Dy3Co11B4 (P6/mmm): calculated and measured properties

### Lattice constant c
| source | value | notes |
|---|---|---|
| experiment | 9.794 Å | diffraction |
| experiment | 9.839 Å | Ce3Co11B4 type, 298 K |
| experiment | 9.836 Å | Ce3Co11B4 type, 298 K |
| DFT-PBE | 9.724 Å | calculated |

### Volume
| source | value | notes |
|---|---|---|
| experiment | 11.96 Å³/atom | diffraction |
| DFT-r2SCAN | 11.72 Å³/atom | calculated |
| DFT-PBE | 11.81 Å³/atom | calculated |

### Lattice constant a
| source | value | notes |
|---|---|---|
| experiment | 5.038 Å | diffraction |
| experiment | 5.043 Å | Ce3Co11B4 type, 298 K |
| DFT-PBE | 5.024 Å | calculated |